Calculated properties

crystal & space group & case & expt. & method & remark & result \\
\hline
Ba-Cu-Sn compound Ba2CuSn3 & Fmmm & (012) surface plane & - & r²SCAN & - & work function 3.35 eV \\
HgAu2GeTe3S & Cm & - & - & r²SCAN+rVV10 & - & energy of formation -0.04 eV per atom \\
TiCoGe & P-62m & - & - & r²SCAN & - & volume 13.7 Å³ per atom \\
AgBi5Nb4O18 (silver bismuth niobium oxide) & Cm & - & - & HSE06 & - & calculated band gap 3.61 eV \\
Ta-Mo compound Ta5Mo11 & P4/mmm & - & - & r²SCAN & - & shear modulus 114 GPa; Young's modulus 298 GPa \\
Sc-Mg compound ScMg3 & Pm-3m & - & - & r²SCAN & - & energy of formation -0.03 eV per atom \\
AlHS & Pnnm & - & - & r²SCAN+D4 & - & density 1.94 g/cm³; energy above competing phases 41 meV/atom \\
YHO (yttrium hydride oxide) & R-3m & - & - & vdW-DF3-opt2 & - & net moment 0.00 μB per atom \\
Zr-Ti-Al compound ZrTi2Al & Amm2 & O at an interstitial site & - & r²SCAN & - & binding energy of one added O atom 5.76 eV; volume that one added O atom takes up 3.3 Å³; change of the cell's net moment with one O atom added 0.23 μB \\
Mg2PdCu3 & R-3m & - & - & r²SCAN & - & bulk modulus 111 GPa \\
ordered Bi2Te2.5Se0.5 & Cm & (40-1) surface plane & - & r²SCAN+rVV10 & - & surface energy 0.34 J/m² \\
Zr-Nb-Rh compound Zr2Nb2Rh & I4/mmm & - & - & r²SCAN & - & energy of formation -0.36 eV per atom \\
GaTi4N3 (gallium titanium nitride) & P63/mmc & - & - & r²SCAN & - & bulk modulus 217 GPa \\
Pb3O4 & P42/mbc & - & band gap 2.14 eV (red lead), density 8.926 g/cm³ (minium, 298 K, X-ray density) & HSE06 & - & calculated least direct gap 2.23 eV; calculated band gap with spin-orbit coupling 2.11 eV; density 8.61 g/cm³; energy above competing phases -41 meV/atom \\
Ti-Pd-Au compound TiPdAu2 & Pmmn & (001) surface plane & - & r²SCAN & on (001), O next to Ti, H to Pd and Ti & barrier to splitting adsorbed H2O in r2SCAN 0.69 eV; transition-state energy for splitting H2O in r2SCAN -0.003 eV \\
LiTeBr4 & P-1 & - & - & r²SCAN+rVV10 & - & volume 30.1 Å³ per atom \\
NaGdO2 (sodium gadolinium oxide) & I41/amd & - & - & an estimate of Ce³⁺'s light (PBEsol ΔSCF and a learned potential's force constants) & - & estimated Stokes shift of Ce³⁺ 0.26 eV; estimated width of each of Ce³⁺'s two emission bands at 300 K 211 meV \\
NaSr7Sn8F48 (sodium strontium tin fluoride) & Fm-3m & - & - & r²SCAN0 & the magnetic order is undecided & largest atomic moment 0.12 μB; magnetisation 0.01 T \\
LiNdO2 (lithium neodymium oxide) & P21/c & - & - & HSE06 & 4f levels left out & calculated least direct gap 5.39 eV \\
infinite-layer CaCuO2 & - & - & ordered moment 0.51 μB (for Cu) & r²SCAN+U & - & largest atomic moment 0.55 μB; magnetisation 0.00 T \\
Sc2NiSi3 (scandium nickel silicide) & Pmmn & (112) surface plane, spin polarisation off & - & r²SCAN & - & surface energy 1.40 J/m² \\
Fe8(AsO4)(PO4)7 & P1 & - & - & r²SCAN+U & - & bulk modulus 7 GPa \\
Mn2NiPtSb2 (manganese nickel platinum antimonide) & R3m & - & - & r²SCAN & - & density 9.08 g/cm³; energy above competing phases 11 meV/atom; cohesive energy 4.13 eV/atom; states at Fermi level 0.31 per eV per atom \\
Zr-In-Pb compound Zr5InPb3 & P63/mcm & - & - & r²SCAN & - & density 9.59 g/cm³; energy above competing phases -17 meV/atom; cohesive energy 4.78 eV/atom; states at Fermi level 0.58 per eV per atom \\